DFT results

formula  symmetry  system  theory  calculated E_gap [eV]  expt.
marcasite ruthenium diphosphide  -  -  optB88-vdW  0.49  optical gap 0.8 eV (300 K, direct)
weissbergite (TlSbS2)  P-1  on the r2SCAN+rVV10 structure  G0W0@PBE  2.02  band gap 1.67 eV (direct)
osmium digermanide  #12  -  HSE06, corrected for spin-orbit coupling  0.26  -
MnI2  P-3m1  -  LAK  2.80  MnI2 (P-3m1): band gap 4.4 eV (film, 1 layer, scanning tunnelling microscopy and spectroscopy)
tetragonal BiOI  P4/nmm  -  MS2  1.76  band gap 1.9 eV (tetragonal, powder, UV-vis diffuse reflectance)
In2Na2S6Si  #9  structure from r2SCAN relaxation  G0W0@r²SCAN  4.17  band gap 3.27 eV (monoclinic)
cobalt(II) titanate  #148  -  r2SCAN  1.35  band gap 2.25 eV
Ag2KS3Sb  #2  -  HSE06  2.71  -
calcite-type gallium borate  -  structure from r2SCAN relaxation  B3LYP  6.55  -
sodium cadmium tin sulfide Na2CdSnS4  #5  -  PBE0  3.76  -
P2S6Sn  #146  geometry from r2SCAN plus rVV10 nonlocal correlation  G0W0@r²SCAN  2.46  band gap 2.3 eV (layered rhombohedral R3, single crystal, UV-Vis-NIR transmission)
rubidium tetrachloroaurate  #15  geometry from r2SCAN plus rVV10 nonlocal correlation  an optimally tuned hybrid with spin-orbit coupling  4.65  optical gap 2.37 eV (layered ABX4 type, monoclinic, powder absorption spectroscopy)